{"compound": "In2GaP3", "space_group": "Imm2", "method": "revPBE", "calculated smallest direct gap [eV]": 0.769}
{"compound": "rhombohedral MgCdAlGa3O8", "space_group": "R3m", "method": "DFT (LDA)", "remark": "doubtful", "hole mass (harmonic mean over directions) [m_e]": 1.145}
{"compound": "orthorhombic ordered Zr0.75Ti0.25Se2", "space_group": "Amm2", "method": "SevenNet-0 (machine-learned potential)", "shear modulus (Hill average) [GPa]": 8.74, "Young's modulus (Hill average) [GPa]": 22.45, "Poisson's ratio (Hill average)": 0.284, "longitudinal speed of sound in a polycrystal [km/s]": 2.588, "transverse speed of sound in a polycrystal [km/s]": 1.421, "elastic Debye temperature [K]": 151.0}
{"compound": "orthorhombic GaNbO4", "space_group": "Cmmm", "method": "PBE+rVV10L", "remark": "doubtful: it includes the strain energy of another functional's geometry", "formation energy [eV/atom]": -2.38}
{"compound": "trigonal In2GaAlP4", "space_group": "P3m1", "method": "DFT-PBE", "elastic constant C33 [GPa]": 146.0, "elastic constant C44 [GPa]": 30.75}
{"compound": "rhombohedral Zn2SnGeO6", "space_group": "R3", "method": "DFT-r2SCAN", "hole mass (harmonic mean over directions) [m_e]": 2.385}
{"compound": "Fe3C2", "space_group": "I4/mmm", "system": "+1% biaxial strain in the (001) plane", "method": "DFT-PBE", "lattice constant a [Å]": 2.842, "lattice constant c [Å]": 11.55, "density [g/cm³]": 6.821, "mean distance to the nearest neighbour [Å]": 1.882, "shortest distance from Fe to its first shell of neighbours [Å]": 1.861, "longest distance from Fe to its first shell of neighbours [Å]": 2.014}
{"compound": "monoclinic SnPbSSe", "space_group": "Pm", "system": "-2.25% uniaxial strain along [010]", "method": "GW (G₀W₀@PBEsol)", "calculated band gap [eV]": 0.62}
{"compound": "hexagonal CoAg", "space_group": "P63/mmc", "method": "DFT-PBEsol", "formation energy [eV/atom]": 0.46}
{"compound": "monoclinic Pt2PdNiSi4", "space_group": "Pm", "system": "-1.2% biaxial strain in the (100) plane", "method": "MACE-MPA-0 (machine-learned potential)", "energy relative to the unstrained cell [meV/atom]": 3.573, "mean in-plane stress, positive in tension [GPa]": -3.365}
{"compound": "orthorhombic TiSnO4", "space_group": "Pnc2", "system": "-1.6% uniaxial strain along [010]", "method": "DFT-PBE", "electron effective mass [m_e]": 1.10}
{"compound": "magnesite (MgCO3)", "observed": "volume = 9.30 Å³/atom (diffraction)", "method": "PET-MAD-S 1.6+D3(BJ) (machine-learned potential)", "volume [Å³/atom]": 9.2}
{"compound": "orthorhombic CsCu2Cl3", "space_group": "Cmcm", "system": "+1.6% biaxial strain in the (001) plane", "observed": "CsCu2Cl3 (Cmcm): optical gap = 4.33 eV (film, 90 K, optical absorption)", "method": "DFT-PBEsol", "calculated smallest direct gap [eV]": 1.909}
{"compound": "orthorhombic WTi3Si4", "space_group": "Pmm2", "system": "-1.5% uniaxial strain along [001]", "method": "DFT-r2SCAN", "lattice constant a [Å]": 3.034, "lattice constant b [Å]": 8.125, "lattice constant c [Å]": 4.762, "density [g/cm³]": 6.220, "mean distance to the nearest neighbour [Å]": 2.616, "shortest distance from Si to its first shell of neighbours [Å]": 2.594}
{"compound": "monoclinic Ge3Sc2Se3Te3", "space_group": "C2/m", "system": "at 1 GPa", "method": "DFT-PBE", "lattice constant a [Å]": 12.69, "lattice constant b [Å]": 5.750, "lattice constant c [Å]": 8.091, "density [g/cm³]": 5.441, "mean distance to the nearest neighbour [Å]": 2.776, "shortest distance from Te to its first shell of neighbours [Å]": 2.844}
{"compound": "trigonal In2GaN3", "space_group": "P3m1", "method": "DFT-r2SCAN", "shear modulus (Hill average) [GPa]": 64.45, "Young's modulus (Hill average) [GPa]": 169.4, "elastic constant C11 [GPa]": 251.5, "elastic constant C12 [GPa]": 102.8, "elastic constant C13 [GPa]": 89.04}
{"compound": "hexagonal MoSSe", "space_group": "P-6m2", "method": "B3LYP", "calculated smallest direct gap [eV]": 1.732}
{"compound": "hexagonal Ce3TaO6Cl3", "space_group": "P63/m", "system": "+2.4% biaxial strain in the (0001) plane", "observed": "unstrained Ce3TaO6Cl3 (P63/m): a = 9.317, c = 5.356 Å (diffraction)", "method": "DFT-PBEsol", "lattice constant a [Å]": 9.381, "lattice constant c [Å]": 5.284, "density [g/cm³]": 6.627, "mean distance to the nearest neighbour [Å]": 2.298, "shortest distance from Ce to its first shell of neighbours [Å]": 2.306, "longest distance from Ce to its first shell of neighbours [Å]": 2.641}
{"compound": "monoclinic GeSi2N4", "space_group": "Pm", "system": "-2% biaxial strain in the (100) plane", "method": "GFN1-xTB (tight binding)", "electron effective mass [m_e]": 0.83}
{"compound": "cubic ordered NaIn0.5Ga0.5", "space_group": "F-43m", "method": "DFT-PBE", "remark": "doubtful; without LO-TO splitting", "highest zone-center phonon [cm-1]": 224}
{"compound": "trigonal Pb2Cd2S3Se", "space_group": "P3m1", "method": "DFT-PBEsol", "volume [Å³/atom]": 30.0}
{"compound": "GeS", "space_group": "P63/mmc", "observed": "GeS (Pnma): volume = 20.48 Å³/atom (diffraction)", "method": "DFT-r2SCAN", "volume [Å³/atom]": 20.2}
{"compound": "monoclinic Y2ScInN4", "space_group": "P2/m", "system": "-0.5% biaxial strain in the (010) plane", "method": "DFT-PBEsol", "lowest optical phonon at the zone centre (negative if imaginary) [cm⁻¹]": 107.3}
{"compound": "hexagonal InNiO3", "space_group": "P63/mmc", "method": "DFT-PBE", "calculated band gap [eV]": 0.00}